DFT results

| formula | symmetry | case | experiment | functional | remark | result |
|---|---|---|---|---|---|---|
| GaAgS2 | P3m1, #156 | ε_[11-20] = +3%, uniaxial | - | PBEsol | - | strain energy per atom 3.052 meV/atom; uniaxial tensile stress (negative in compression) 1.758 GPa |
| YAlCo | Pnma, #62 | - | - | PBEsol | - | DOS near EF (about ±0.4 eV) 0.724 states/eV per atom |
| Sb4MnSe8 | R-3m, #166 | (0001) biaxial strain, ε = +1.6% | - | PBEsol+DMFT | - | largest screened d-shell local moment in the paramagnetic phase 4.093 μB; largest instantaneous d-shell magnetic moment 4.179 μB |
| SrCaF4 | P4/mmm | - | - | HSE06 | doubtful | harmonic mean of the directional hole effective masses 3.193 m₀ |
| HgCd2MgTe4 | P3m1, #156 | P3m1 site ordering, fraction of unlike pairs = 10% | - | r2SCAN | - | mean atomic volume 35.0 Å^3/atom |
| Sn2Zr2S5Se3 | P3m1, #156 | external pressure of 4 GPa | - | HSE06+D3 | - | volume change -10.93 % |
| FeV3Hf2 | R-3m, #166 | - | - | PBEsol | - | DOS near EF (about ±0.2 eV) 0.945 states/eV per atom |
| InScY2N | P4/mmm, #123 | - | - | BEEF-vdW | - | bulk modulus 91 GPa |
| cubic antiperovskite SnBa3O | - | (110) biaxial strain, ε = +1.2% | unstrained SnBa3O (Pm-3m): volume 32.34 Å³/atom (diffraction) | rSCAN | - | mean atomic volume 33.2 Å^3/atom |
| Pb2HfNbO6 | Fm-3m | - | - | OFR2 | - | calculated electronic band gap 0.00 eV |
| Ag4Hg2SiGeSe4Te4 | C2 | - | - | PBEsol | - | formation energy -0.12 eV/atom |
| B2PAs | R3m, #160 | (10-10) biaxial strain, ε = -2.4% | - | r2SCAN-L | - | mean atomic volume 12.2 Å^3/atom |
| Ag2AuPt | R-3m, #166 | - | - | EAM (force field) | - | C44 30.09 GPa; Poisson's ratio (Hill) 0.377; polycrystalline longitudinal sound velocity 3.670 km/s; transverse elastic wave velocity in the polycrystal 1.631 km/s; ΘD (elastic) 217.1 K |
| TiPbAs2O8 | P-3, #147 | - | - | optB86b-vdW | - | mean atomic volume 13.4 Å^3/atom |
| Zr2Ru6C | Fm-3m | - | - | PBEsol | - | formation energy -0.32 eV/atom |
| Ga3In2P5 | Cm, #8 | ε_[010] = -1.2%, uniaxial | Ga0.6In0.4P (alloy, F-43m): optical gap 1.85 eV (continuous film 3-3.5 nm thick on GaP(111), made by In ion implantation and annealing, optical absorption edge extrapolation) | mTASK | - | calculated electronic band gap 2.35 eV |
| Ni3Mn3Fe | R3m, #160 | ε_[0001] = +1.6%, uniaxial | - | r2SCAN | - | length of lattice vector a 2.435 Å; lattice parameter c 42.75 Å; mass density 9.006 g/cm^3; mean nearest-neighbour distance 2.401 Å; d_min(Fe–first shell) 2.362 Å; maximum distance from Fe to its first-shell neighbors 2.522 Å |
| Si | Pm-3m, #221 | (001) biaxial strain, ε = +1.5% | unstrained Si (Fd-3m): volume 20.02 Å³/atom (298 K, diffraction) | GFN1-xTB (tight binding) | - | mean atomic volume 17.8 Å^3/atom |
| Ga2CuHf | Cmcm, #63 | - | - | PBEsol | - | bulk modulus 132 GPa |
| In4Al3P4Bi3 | R3m | - | - | PBEsol | - | mean atomic volume 27.9 Å^3/atom |
| MgCd2Hg2Se5 | Imm2 | - | - | r2SCAN | - | mean atomic volume 28.6 Å^3/atom |
| Hg2Mn2MgTe5 | Imm2, #44 | - | - | r2SCAN | - | mean atomic volume 33.7 Å^3/atom |
| In2Ag6Ni3 | C2/m, #12 | - | - | r2SCAN | - | average distance from the Ni site to its 12 nearest neighbors 2.819 Å |
| MnNiY | Pmma, #51 | - | - | r2SCAN | doubtful: a missing or small moment may come from starting with too little spin, or none | formation energy 0.11 eV/atom |